Simulation summary

Task: estimate the r2SCANh result for half-Heusler ErPdBi.
Answer: V/N 24.2 Å³/atom

Task: estimate the optB86b-vdW result for α-strontium metasilicate (C2/c).
Answer: V/N 14.9 Å³/atom
Experiment gives SrSiO3 (C2/c) a volume of 14.92 Å³/atom (293 K, diffraction).

Q: What does vdW-DF3-opt2 give for the cerium copper silicide CeCu2Si2 (I4/mmm)?
A: The V/N is 16.2 Å³/atom.
Experimentally, it has a volume of 16.59 Å³/atom (198 K, diffraction).

Q: What does HSE06+D3 give for the strontium cadmium antimonide SrCd2Sb2 (P-3m1)?
A: The V/N is 28.8 Å³/atom.
Experiment gives it a volume of 30.04 Å³/atom (diffraction).

Task: estimate the rev-vdW-DF2 result for the lanthanum lutetium selenide La3LuSe6 (Pnnm).
Answer: V/N 26.9 Å³/atom
In the lab, it shows a volume of 26.68 Å³/atom (193 K, diffraction).

Q: What does rVV10 give for full-Heusler Ru2TiSi?
A: The V/N is 13.7 Å³/atom.

Task: estimate the GGA-PBE result for B1 gadolinium nitride.
Answer: V/N 15.5 Å³/atom
In the lab, it shows a volume of 15.62 Å³/atom (diffraction).

Task: estimate the B3LYP result for tistarite (titanium(III) oxide).
Answer: V/N 10.8 Å³/atom
Experimentally, Ti2O3 (R-3c) has a volume of 10.44 Å³/atom (diffraction).

Task: estimate the GGA-PBEsol result for phase II cesium nitrate.
Answer: V/N 17.3 Å³/atom
In the lab, it shows a volume of 18.00 Å³/atom (diffraction).

Task: estimate the GGA-PBE result for half-Heusler yttrium platinum antimonide.
Answer: V/N 24.2 Å³/atom
In experiments on it, the volume is 23.05 Å³/atom (diffraction).

Task: estimate the PBEsol, at 300 K with vibrations, on the crystal relaxed again in that result for PbF2 (Fm-3m).
Answer: V/N 17.6 Å³/atom
In the lab, PbF2 (Fm-3m) shows a volume of 17.38 Å³/atom (diffraction).

Q: What does r2SCAN+D4 give for Cr7C3 (Pnma)?
A: The V/N is 9.2 Å³/atom.
In the lab, Cr7C3 (Pnma) shows a volume of 9.63 Å³/atom (diffraction).

Task: estimate the r2SCAN+rVV10 result for the potassium copper thorium sulfide K3Cu3Th2S7 (Cmcm).
Answer: V/N 23.1 Å³/atom
When K3Cu3Th2S7 (Pbcn) is measured, the volume is 23.32 Å³/atom (273 K, diffraction).

Task: estimate the GGA-PBE result for C14 NbMn2.
Answer: V/N 13.3 Å³/atom

Task: estimate the optB86b-vdW result for ZnSeO3 (Pbca).
Answer: V/N 13.4 Å³/atom
When it is measured, the volume is 13.40 Å³/atom (diffraction).

Q: What does r2SCAN-L give for rhombohedral SbI3 (R-3)?
A: The V/N is 45.0 Å³/atom.
Experiment gives it a volume of 42.20 Å³/atom (diffraction).